Q: What does r²SCAN give for LiCs3Si5 (Imm2) (treated as non-magnetic)?
A: The atomic volume is 36.1 Å³/atom.

Task: estimate the HSE result for GaZn2CuTe4 (I-42m).
Answer: atomic volume 28.4 Å³/atom

Task: estimate the r2SCAN+rVV10 result for TcSBr (F-43m) (treated as non-magnetic).
Answer: atomic volume 21.1 Å³/atom

Q: What does r²SCAN give for Co5Cu2Li2O10 (P-3m1)?
A: The atomic volume is 9.0 Å³/atom.

Q: What does GGA-PBE give for Ni2KS3 (R-3m)?
A: The atomic volume is 21.0 Å³/atom.

Task: estimate the DFT-LDA result for GdMoC2 (Pnma).
Answer: atomic volume 12.6 Å³/atom

Task: estimate the r2SCAN+rVV10 result for Li2Al2SeSCl4 (P2).
Answer: atomic volume 23.6 Å³/atom

Task: estimate the r²SCAN result for GaNaS2 (I-42d).
Answer: atomic volume 22.8 Å³/atom

Task: estimate the r²SCAN result for Cd2(CN2)Br2 (C2/m).
Answer: atomic volume 20.7 Å³/atom

Q: What does r²SCAN give for ThSO8Se (I-4m2)?
A: The atomic volume is 13.9 Å³/atom.

Q: What does r2SCAN+rVV10 give for TiO2(B) (C2/m)?
A: The atomic volume is 11.8 Å³/atom.
When TiO2 (P42/mnm) is measured, the volume is 10.39 Å³/atom (300 K, diffraction).

Q: What does r²SCAN give for CuBaSi2P3 (P21/m)?
A: The atomic volume is 21.8 Å³/atom.

Task: estimate the r²SCAN result for NiVB (Cmcm).
Answer: atomic volume 9.5 Å³/atom

Task: estimate the r²SCAN result for AlCoTh (Pnma) (treated as non-magnetic).
Answer: atomic volume 18.8 Å³/atom

Task: estimate the r²SCAN result for In4Zr (Cmcm).
Answer: atomic volume 23.0 Å³/atom

Task: estimate the r²SCAN result for Co4Rb3F12 (P4/mmm).
Answer: atomic volume 13.9 Å³/atom